| formula | symmetry | functional | remark | result | experimental value |
|---|---|---|---|---|---|
| rock-salt silver monobromide | Fm-3m | HSE06 | - | cell length a 5.838 angstrom | a = 5.767 Å (rock salt) |
| alpha-diarsenic tritelluride | C2/m | vdW-DF3-opt2 | - | cell length a 14.299 angstrom; lattice constant b 4.071 angstrom; length of lattice vector c 9.851 angstrom; unit cell parameter beta 96.30 ° | a = 14.4 Å (300 K, on the paper's own axes) |
| L12 Pd3Sn | Pm-3m | PBE+D3 | - | cell length a 3.985 angstrom | a = 3.97 Å (cubic (fcc)) |
| rutile chromium(IV) oxide | P42/mnm | BEEF-vdW | - | cell length a 4.462 angstrom; length of lattice vector c 2.941 angstrom | a = 4.41 Å |
| OsGe2 (osmium digermanide) | C2/m | HSEsol | - | cell length a 8.932 angstrom; lattice constant b 3.059 angstrom; length of lattice vector c 7.640 angstrom; unit cell parameter beta 119.22 ° | - |
| LaCuOS (lanthanum copper oxysulfide) | P4/nmm | r²SCAN | - | cell length a 3.980 angstrom; length of lattice vector c 8.536 angstrom | a = 3.996, c = 8.517 Å (diffraction) |
| CeCu2Si2 | I4/mmm | PBEsol | - | cell length a 4.032 angstrom; length of lattice vector c 9.701 angstrom | a = 4.1, c = 9.924 Å (ThCr2Si2 type, powder, 300 K, X-ray diffraction) |
| orthorhombic palladium disulfide | - | PBE | - | cell length a 5.490 angstrom; lattice constant b 5.584 angstrom; length of lattice vector c 8.813 angstrom | a = 5.46, b = 5.541, c = 7.531 Å (diffraction, on the paper's own axes) |
| Al2Fe3Si4 | Cmcm | HSEsol | - | cell length a 3.571 angstrom; lattice constant b 12.021 angstrom; length of lattice vector c 9.890 angstrom | a = 3.669, b = 12.385, c = 10.147 Å (293 K, diffraction, on the paper's own axes) |
| AuSc | Pm-3m | PBEsol | - | cell length a 3.355 angstrom | a = 3.37 Å (CsCl type, 298 K) |
| L12-ordered Fe3Pt | - | r²SCAN | - | cell length a 3.745 angstrom | a = 3.73 Å (L1_2 cubic) |
| tetragonal thallium indium telluride | - | HSE06+D3 | - | cell length a 8.310 angstrom; length of lattice vector c 7.115 angstrom | a = 8.478, c = 7.186 Å (diffraction) |
| Pd2In3 | P-3m1 | B3LYP | - | cell length a 4.678 angstrom; length of lattice vector c 5.644 angstrom | a = 4.535, c = 5.512 Å (D5_13) |
| Heusler GaHfPd2 | - | revPBE | - | cell length a 6.468 angstrom | - |
| tetragonal trizinc diphosphide | - | PBE+D3 | - | cell length a 7.990 angstrom; length of lattice vector c 11.260 angstrom | a = 8.113, c = 11.47 Å (tetragonal, Zn3P2 type (D5_9), single crystal, single-crystal X-ray diffraction) |
| ZnTe | F-43m | revPBE | - | cell length a 6.242 angstrom | a = 6.087 Å (zinc blende) |
| Ba(IO3)2·H2O | C2/c | B3LYP | - | cell length a 13.707 angstrom; lattice constant b 8.312 angstrom; length of lattice vector c 9.051 angstrom; unit cell parameter beta 131.26 ° | b = 7.981 Å (single crystal, 295 K, single-crystal X-ray diffraction, on the paper's own axes) |
| CuGeLa3Se7 | P63 | r²SCAN+D3 | - | cell length a 10.709 angstrom; length of lattice vector c 6.148 angstrom | a = 10.725, c = 6.133 Å (diffraction) |
| rock-salt lanthanum monoantimonide | - | PBE | - | cell length a 6.549 angstrom | a = 6.48 Å (NaCl type (B1)) |
| Cu3K3S7Th2 | Cmcm | PBE0 | - | cell length a 4.074 angstrom; lattice constant b 14.295 angstrom; length of lattice vector c 24.699 angstrom | - |
| manganese(II) aluminate spinel | Fd-3m | BLYP | - | cell length a 8.327 angstrom | a = 8.258 Å (galaxite, spinel, 298 K, X-ray diffraction) |
| hausmannite (manganomanganic oxide) | - | revTPSS | - | cell length a 5.744 angstrom; length of lattice vector c 9.402 angstrom | a = 5.75, c = 9.42 Å (tetragonal) |
| CeK2O8P2 | I41/amd | HSE06+D3 | - | cell length a 6.786 angstrom; length of lattice vector c 17.513 angstrom | a = 7.032, c = 16.68 Å (diffraction) |
| SiS2-type beryllium dichloride | - | B3LYP | it relaxed far from the starting structure | cell length a 8.987 angstrom; lattice constant b 16.434 angstrom; length of lattice vector c 5.297 angstrom | a = 5.285, b = 9.807, c = 5.227 Å (diffraction, on the paper's own axes) |